First-principles data

We ran RPBE on rubidium fluoride (space group P6<sub>3</sub>/mmc, no. 194) and found that its calculated direct gap E<sub>g</sub>,dir is 4.787 eV. In the lab, RbF (cubic NaCl, Fm-3m) shows a band gap of 10.0 eV.
When Sn2AsI (space group Pmc21) is calculated with rev-vdW-DF2, the calculated band-gap energy is 0.00 eV.
We ran PBEsol+SOC on BaBrI (space group F-43m) (at 4 GPa) and found that its calculated band-gap energy is 3.86 eV. As measured, BaBrI (Pnma) at ambient pressure has a band gap of 5.58 eV (measured exciton peak).
When SnSi<sub>2</sub>O<sub>6</sub> (space group C2, no. 5) is calculated with DFT (PBEsol), the wavenumber of the lowest-lying optical phonon at the Brillouin zone centre (negative if imaginary) is 108.9 cm^-1.
We ran DFT (PBEsol) on Sr<sub>2</sub>RuBiO<sub>6</sub> (space group P4/mmm, no. 123) and found that its density is 6.925 g/cc, its average nearest-neighbor distance ⟨d<sub>NN</sub>⟩ is 2.168 Å, its cell length a is 4.088 Å, its lattice constant c is 8.339 Å and its mean distance d<sub>avg</sub> of the 6 nearest atoms from the Bi site is 2.091 Å.
We ran DFT (PBEsol) on LaMnAu2 (space group P4/mmm) (+1% biaxial strain in the (001) plane) and found that its electronic DOS in a window of about ±0.2 eV centered on the Fermi energy is 0.681 states/eV per atom, its average band velocity magnitude at E<sub>F</sub> is 4.270 10⁵ m/s, its spin polarisation near the Fermi level is -29.00 %, its max. atomic spin moment m<sub>s</sub> is 3.934 μB, its strain energy is 1.396 meV/atom and its mean biaxial stress (tension positive) is 0.974 GPa.
When MoSn<sub>3</sub>S<sub>8</sub> (space group R-3m, no. 166) (+2.4% biaxial strain in the (0001) plane) is calculated with PW91, the electronic DOS in a window of about ±0.4 eV centered on the Fermi energy is 0.480 states/eV per atom.
We ran Stillinger-Weber (force field) on Hg<sub>4</sub>ZnS<sub>5</sub> (space group R3m, no. 160) and found that its wavenumber of the lowest-lying optical phonon at the Brillouin zone centre (negative if imaginary) is 32.65 cm^-1.
We ran DFT (PBE) on CaSrZr2O6 (space group P4/mmm) (at 3 GPa) and found that its cell length a is 4.131 Å, its lattice constant c is 8.260 Å, its density is 4.785 g/cc, its average nearest-neighbor distance ⟨d<sub>NN</sub>⟩ is 2.230 Å and its mean distance d<sub>avg</sub> of the 6 nearest atoms from the Zr site is 2.065 Å.
When Sc<sub>2</sub>CaHfO<sub>6</sub> (space group R-3, no. 148) (at 3 GPa) is calculated with DFT (PBE) (remark: doubtful), the effective mass of electrons is 1.43 m_e.
When an isolated sheet of germanium(II) sulfide (-0.8% uniaxial strain in its plane, at right angles to a shortest lattice vector) is calculated with DFT-LDA, the hole effective mass m<sub>h</sub>* harmonically averaged over directions is 0.178 m_e.
When Mg<sub>3</sub>CdS<sub>4</sub> (space group P-43m, no. 215) (-3% biaxial strain in the (111) plane) is calculated with SevenNet-l3i5 (machine-learned potential), the strain energy is 12.89 meV/atom and the mean biaxial stress (tension positive) is -2.988 GPa.
When InAl3P2As2 (space group I212121) is calculated with DFT (PBEsol), the E<sub>f</sub> is -0.42 eV per atom.
When Pb<sub>4</sub>Se<sub>3</sub>Te (space group C2/m, no. 12) is calculated with DFT (PBEsol) (remark: doubtful), the effective mass of electrons is 0.11 m_e.
When KYS2 (space group R-3m) (+3% biaxial strain in the (0001) plane, other dimensions held) is calculated with DFT-LDA, the calculated direct gap E<sub>g</sub>,dir is 2.872 eV.
We ran DFT (PBE) on CaF2-type nickel disilicide (-1% biaxial strain in the (111) plane) and found that its cell length a is 5.424 Å, its density is 4.783 g/cc, its average nearest-neighbor distance ⟨d<sub>NN</sub>⟩ is 2.344 Å, its smallest first-neighbour distance of nickel is 2.344 Å, its first-shell Ni bond distance (max.) is 2.362 Å and its out-of-plane strain normal to (111) is 0.911 %. In the lab, unstrained NiSi2 (cubic, Fm-3m) shows a = 5.406 Å and a density of 4.83 g/cm³ (298 K).